Cd4Co (space group I4/m)
functional: DFT-PBEsol
K0: 70 GPa

CdPb2Se3 (space group P-3m1), on the lattice of MgPb2Se3
functional: DFT-HSE06
calculated direct band gap: 1.012 eV

MoAl2 (space group Cmmm)
functional: DFT-r2SCAN
ρ_calc: 5.523 g/cc
mean nearest-neighbour distance: 2.612 Å
unit-cell parameter a: 4.099 Å
b-axis lattice constant: 12.05 Å
cell length c: 3.649 Å
mean Mo-site bond distance (CN = 12): 2.800 Å

Zr2MoRh (space group P4/mmm), on the lattice of Zr2MoAg
functional: DFT-r2SCAN
mean nearest-neighbour distance: 2.931 Å
mean Rh-site bond distance (CN = 14): 3.132 Å

LuIrF6 (space group R-3)
functional: PET-OMat-S (machine-learned potential)
lowest zone-centre optic mode frequency (negative when imaginary): 74.77 cm^-1

WTiNb2C4 (space group Pmm2), on the lattice of WTiMo2C4
functional: DFT-r2SCAN
density of electronic states g(E) within roughly 0.2 eV on either side of the Fermi level: 0.483 states/eV per atom

hexagonal-diamond germanium, +2% uniaxial strain along [1-100]
functional: DFT (LDA)
average volume per atom: 23.0 Å^3/atom
experiment: unstrained Ge (Fd-3m): volume 22.64 Å³/atom (298 K, diffraction)

Cs2NaZnF6 (space group Fm-3m), at 8 GPa
functional: DFT-HSE06
calculated electronic band gap: 0.00 eV

ZrCdGa2 (space group P4/mmm)
functional: vdW-DF2
average volume per atom: 20.7 Å^3/atom

LiCa2AsO (space group P4/mmm), on the lattice of LiCa2PO
functional: r²SCAN+D3(BJ)
calculated electronic band gap: 0.61 eV

Ca3TaN3 (space group Cmcm)
functional: optB88-vdW
calculated direct band gap: 0.875 eV

Gd2BiO2 (space group I4/mmm), +1% uniaxial strain along [001], other dimensions held
functional: DFT-HSE06
net magnetization: 2.80 Bohr magnetons per atom

LiO2Cl (space group Cmcm)
functional: HSE06+D3
calculated electronic band gap: 4.74 eV

V5Ag (space group P2/m)
functional: HSE12
density of electronic states g(E) within roughly 0.4 eV on either side of the Fermi level: 0.515 states/eV per atom

YSeF (space group P63mc)
functional: DFT-r2SCAN
calculated electronic band gap: 2.88 eV

Ti2Ag (space group I4/mmm), -1.5% uniaxial strain along [001]
functional: EAM (force field)
average volume per atom: 17.9 Å^3/atom